Within r2SCAN meta-GGA, La4O4Se3 (space group Amm2) is found to have a r2SCAN band gap before spin-orbit correction of 1.82 eV. In experiments on it, the band gap is 1.89 eV (diffuse reflectance). GaPd2Sb (space group P2_1/c) was studied in r2SCAN meta-GGA, where its main component Vzz of the EFG tensor at Ga equals -5.59 ×10²¹ V/m², its gallium electric field gradient (EFG) asymmetry parameter equals 0.65, its absolute value of eQV_zz/h at the gallium nucleus equals 23.1 MHz, its frequency of the uppermost Ga NQR line equals 12.3 MHz, its main component Vzz of the EFG tensor at Sb equals -9.59 ×10²¹ V/m² and its antimony electric field gradient (EFG) asymmetry parameter equals 0.50. Within r2SCAN meta-GGA, F3FrK2 (space group P-3m1) is found to have a r2SCAN band gap before spin-orbit correction of 6.02 eV. KNaSnF6 (space group Pna21) was studied in r²SCAN with spin–orbit coupling, where its r2SCAN+SOC band gap equals 6.42 eV. Ca2YMg5 (space group I4/mmm) was studied in r2SCAN meta-GGA, where its main component Vzz of the EFG tensor at Ca equals -0.56 ×10²¹ V/m², its calcium electric field gradient (EFG) asymmetry parameter equals 0.00, its absolute value of eQV_zz/h at the calcium nucleus equals 0.549 MHz, its frequency of the uppermost Ca NQR line equals 0.118 MHz, its main component Vzz of the EFG tensor at Y equals -1.90 ×10²¹ V/m² and its yttrium electric field gradient (EFG) asymmetry parameter equals 0.00. InRh4Y3 (space group P4/mmm) was studied in r2SCAN meta-GGA, where its occupation n_4d per Y atom equals 2.0, its normalized first moment of the occupied Y 4d projected density of states about EF equals -2.68 eV, its occupation n_4d per Rh atom equals 8.4, its normalized first moment of the occupied Rh 4d projected density of states about EF equals -2.46 eV, its occupation n_5s per In atom equals 1.1 and its normalized first moment of the occupied In 5s projected density of states about EF equals -6.49 eV. Within r2SCAN meta-GGA, PtRh2Sn4 (space group R-3m) (remark: metallic, and in good metals electrons carry most of the heat) is found to have a Pugh ratio (K/G) of 2.83, a longitudinal sound velocity of 4.34 km s⁻¹, a shear wave velocity of 2.13 km s⁻¹, an average sound velocity of 2.39 km s⁻¹, a Debye temperature θD of 261 K and a minimum lattice thermal conductivity of 0.64 W/(m·K). Sc3Ga3Al2 (space group Cmcm) was studied in r2SCAN meta-GGA, where its unscreened plasma frequency equals 2.79 eV, its √⟨v_F²⟩ equals 2.94 ×10⁵ m/s, its figure of merit ρ0λ equals 20.1 ×10⁻¹⁶ Ω m², its ωp,min equals 2.52 eV, its maximum Drude plasma frequency equals 3.21 eV and its ρ0λ along the best axis equals 15.8 ×10⁻¹⁶ Ω m².